Calculated properties

* LaFeGe3 (I4mm): DFT (PBE) density 7.18 g/cm³, formation energy ΔE_cp relative to the most competing phases -59 meV atom⁻¹, E_coh 4.60 eV atom⁻¹, DOS at the Fermi level 0.52 per eV per atom
* VNa2F4 (Cmmm): r2SCAN meta-GGA maximum local magnetic moment 2.23 Bohr magnetons, saturation magnetization 0.00 T, FM stabilisation energy against the most favourable competing order -7 meV per magnetic atom
* BiLi5I4 (P21/m): HSE06 hybrid DFT theoretical E_g (direct) 1.02 eV
* MgBe2TeO6 (R-3): r2SCAN meta-GGA density 4.63 g/cm³, formation energy ΔE_cp relative to the most competing phases 61 meV atom⁻¹, E_coh 5.07 eV atom⁻¹
* IrRhBa2N2 (C2/m): r2SCAN+rVV10 density 7.42 g/cm³, formation energy ΔE_cp relative to the most competing phases 47 meV atom⁻¹, E_coh 5.23 eV atom⁻¹
* Ni2PbBaO6 (P312): r2SCAN meta-GGA (remark: the magnetic order is undecided) maximum local magnetic moment 1.56 Bohr magnetons, saturation magnetization 0.16 T, FM stabilisation energy against the most favourable competing order 0.0 meV per magnetic atom
* BiLiO2 (P-42m): r2SCAN meta-GGA magnetic moment per atom 0.0 μB per atom
* Ni2NaO4 (P21/m): r2SCAN meta-GGA theoretical E_g (direct) 0.18 eV
* CdAuLu (P-62m): r2SCAN meta-GGA K_0 93 GPa
* Ti2Cu2NaTe4 (R3m): r2SCAN meta-GGA mean atomic volume 24 A^3/atom
* AlZr2As2 (P-3m1): a learned potential, on a structure that the potential relaxed and DFT didn't mean atomic volume of the structure optimised with a machine-learned potential and not with DFT 20.10 A^3/atom, MLIP formation energy (MLIP-relaxed structure, no DFT relaxation) -0.444 eV atom⁻¹, MLIP energy above competing phases (MLIP-relaxed structure, no DFT relaxation) 632 meV atom⁻¹
* SrGeB2O6 (P21/c): r2SCAN meta-GGA formation energy from the elements -2.5 eV atom⁻¹
* Ti2NiP2 (Pmn21): DFT (PBEsol) density 5.22 g/cm³, DOS at the Fermi level 0.42 per eV per atom
* PtBrCl (P21): r2SCAN+rVV10 formation energy from the elements -0.4 eV atom⁻¹
* ScGdS3 (Pnma): DFT (PBE) mean atomic volume 22 A^3/atom; vs observed: volume 21.24 Å³/atom (diffraction)
* IrRh3La2Si4 (Ibam): DFT (PBEsol) magnetic moment per atom 0.0 μB per atom